DFT results

RbKNaTlF6 (space group #4) / HSEsol / theoretical bandgap energy 5.71 eV
AgCuMgSiTe3Se (space group #7) / r2SCAN+rVV10 / theoretical Eg (direct) 1.52 eV
ScTaGe (space group I4/mmm), (001) surface / r2SCAN / workfunction 2.89 eV
Pt2Hf8N7 (space group #160) / r2SCAN / E_form -1.68 eV/atom
Y3Ga3Ir2O12 (space group #230) / the study of doping limits (r2SCAN, against HSE06's band edges) / p-type Fermi-level pinning energy above the valence-band maximum -1.68 eV / n-type pinning energy below the CBM 1.47 eV
Ag27In4P (space group #221) / r2SCAN / bulk modulus 99 GPa
C40 TaSi2 (space group P6422), (10-11) surface / r2SCAN / surface energy 1.99 J/m2
RbKCuP (space group #57) / r2SCAN+rVV10 / E_form -0.41 eV/atom
ErRh3Si2 (space group #74), elements: metals / r2SCAN / lowest E_f (antisite pair) 3.50 eV
Cs7Zn12InSe16 (space group #1) / r2SCAN+rVV10 / bulk modulus 27 GPa
Ca7Ag24BeF48 (space group Cm) / r2SCAN / E_form -2.05 eV/atom
In (space group #63) / r2SCAN+rVV10 / mass per unit volume 7.33 g cm⁻³ / E_coh 2.65 eV/atom / density of states at the Fermi energy 0.407 per eV per atom [measured: In (I4/mmm): cohesive energy = 58 kcal/mol (298 K); In (distorted ccp, I4/mmm): density = 7.31 g/cm³]
BaCu3Al2 (space group #63) / r2SCAN / net spin moment 0.00 μB per atom
WIr2 (space group #63) / r2SCAN / average volume per atom 14.6 Å³ per atom
CsCaAs (space group #129) / r2SCAN+rVV10 / rigidity modulus 12 GPa / Young's modulus of elasticity 31 GPa
KCr20S32 (space group #10) / r2SCAN (remark: the magnetic order is undecided) / maximum atomic magnetic moment μ_max 2.74 μB / net magnetization 0.51 T / absolute DOS spin polarization at EF 100 % / ferromagnetic stabilization energy relative to the lowest competing magnetic order -1 meV per magnetic atom
L12 Mn3Ge / r2SCAN / bulk modulus 84 GPa [measured: Mn3Ge (hexagonal kagome, antiferromagnetic, P63/mmc): bulk modulus = 65.9 GPa (single crystal, 300 K, resonant ultrasound spectroscopy)]
Hg3Cd8TcTe8Se4 (space group #8), (001) surface / r2SCAN+rVV10 / surface energy 0.42 J/m2
CuGaCOCl4 (space group #2), S-for-Cl substitution (S(Cl)) / r2SCAN+rVV10, against HSE06's band edges / deepest defect level measured from the nearest band edge 2.31 eV / acceptor CTL w.r.t. VBM 2.31 eV / classical capture barrier height in the configuration coordinate diagram 1.94 eV
BaMg2Ga2N4 (space group #83) / r2SCAN+rVV10 / mass per unit volume 5.31 g cm⁻³ / formation energy with respect to competing phases -27 meV atom⁻¹ / E_coh 4.31 eV/atom
BiCuS2 (space group #62) / PBEsol / mass per unit volume 6.60 g cm⁻³ / formation energy with respect to competing phases -1 meV atom⁻¹ [measured: density = 6.38 g/cm³ (emplectite, 298 K, specific gravity)]
LiCuO2 (space group #11) / r2SCAN+U+rVV10 / E_form -1.22 eV/atom
ScIn(PO4)2 (space group I-4m2), (100) surface / r2SCAN / surface energy 0.70 J/m2
PbSiO3 (space group #13) / HSE06 / theoretical Eg (direct) 4.20 eV / theoretical band-gap energy (incl. SOC) 3.99 eV